Calculated properties

Crystal  Symmetry  Case  Method  Remark  Result  experiment
Ge2Bi2TeSe5  Cm  -  MACE-MPA-0+D3(BJ) (machine-learned potential)  -  average volume per atom 28.1 Å³ per atom  -
triclinic Mg₂ZnCd₃O₆  P1, No. 1  -  PBEsol  -  vL (polycrystal) 5.248 km s⁻¹; aggregate shear-wave velocity VS 2.249 km s⁻¹; elastic-constant Debye temperature TD 315.5 K  -
monoclinic Al₂SSe₂  Cm, No. 8  -  DD-RSH-CAM  -  calculated energy band gap 2.80 eV  -
SnGe3  Imm2  -  r2SCAN  -  heat of formation 0.08 eV per atom  -
alpha-cristobalite germanium dioxide  P4₁2₁2, No. 92  -  PBEsol0  -  calculated energy band gap 6.13 eV  GeO2 (rutile, P42/mnm): band gap = 4.68 eV (10 K, optical absorption)
wurtzite gallium phosphide  -  under an applied pressure of 2 GPa  PBEsol+D4  -  softest optical mode frequency at q = 0 (negative if unstable) 69.51 cm⁻¹; average high-frequency dielectric constant 10.19; mean long-wavelength refractive index 3.191  GaP (F-43m) at ambient pressure: refractive index = 3.31 (visible); GaP (cubic, F-43m) at ambient pressure: electronic permittivity = 9.11
GaAlB2As4  Cm  -  PET-MAD-S 1.6 (machine-learned potential)  without LO-TO splitting  maximum zone-center phonon frequency (no LO-TO splitting) 622 cm⁻¹  -
MgAuZn2  I4/mmm  -  HSE06  without LO-TO splitting  maximum zone-center phonon frequency (no LO-TO splitting) 261 cm⁻¹  -
tetragonal YV₂Sn₂  I4/mmm, No. 139  cell parameters taken from YV₂Ge₂  r2SCAN  -  density of electronic states g(E) within roughly 0.2 eV on either side of the Fermi level 0.421 states/eV per atom  -
tetragonal Ca₄In  I4/m, No. 87  -  r2SCAN  without LO-TO splitting  maximum zone-center phonon frequency (no LO-TO splitting) 165 cm⁻¹  -
trigonal GaSnSb  P-3m1, No. 164  +3% uniaxial deformation along [1-100]  optB86b-vdW  -  density of electronic states g(E) within roughly 0.2 eV on either side of the Fermi level 0.058 states/eV per atom; strain energy 4.545 meV/atom; stress along the uniaxial loading direction (positive for tension) 1.609 GPa  -
FeRh3Al2  P4/mmm  -  PBEsol  -  aggregate shear-wave velocity VS 3.391 km s⁻¹; elastic-constant Debye temperature TD 478.5 K  -
Sc2TiZn  P4/mmm  -  r2SCAN  -  density ρ 4.293 g/cc; nearest-neighbor distance averaged over all atoms 2.942 Å; lattice parameter a 3.161 Å; c-axis lattice parameter 7.863 Å; average Ti-site bond length (12 nearest neighbors) 3.087 Å  -
cubic Fe₂NiGa  F-43m, No. 216  -  r2SCAN  -  softest optical mode frequency at q = 0 (negative if unstable) 216.4 cm⁻¹  -
triclinic ScAu₄Zn  P-1, No. 2  -  HSE03  -  density of electronic states g(E) within roughly 0.4 eV on either side of the Fermi level 0.331 states/eV per atom  -
tetragonal Ti₃Pt₃Ge₂C  I-4m2, No. 119  -  HSE06  -  calculated minimum vertical band gap 1.324 eV  -
monoclinic Mg₃CdHg₂Te₆  C2/m, No. 12  -  HSE06  -  calculated minimum vertical band gap 1.759 eV  -
hexagonal HfPd₂Zn  P6₃/mmc, No. 194  -  HSE06  -  density of electronic states g(E) within roughly 0.2 eV on either side of the Fermi level 0.446 states/eV per atom  -
In3NAsSb  Cm  -  PET-OMAD-S (machine-learned potential)  -  average volume per atom 25.4 Å³ per atom  -
tetragonal magnesium bromide  I-42d, No. 122  -  PBEsol  -  calculated minimum vertical band gap 4.177 eV  MgBr2 (P-3m1): band gap = 8.2 eV
rhombohedral SnSi₃  R-3m, No. 166  biaxial ε∥ = -3%, (0001) plane  CHGNet 0.3.0 (machine-learned potential)  -  average volume per atom 23.3 Å³ per atom  -
rhombohedral zirconium ditelluride  R-3m, No. 166  -1.2% uniaxial deformation along [11-20]  HSE06+D3(BJ)  -  calculated energy band gap 0.00 eV  -
t-zirconia  -  biaxial ε∥ = -2%, (100) plane  PET-MAD-S 1.6 (machine-learned potential)  -  strain energy 8.823 meV/atom; mean in-plane stress σ∥ (positive = tensile) -6.511 GPa  -
monoclinic Mg₂TeS  Pm, No. 6  -  PBEsol  -  average volume per atom 27.4 Å³ per atom  -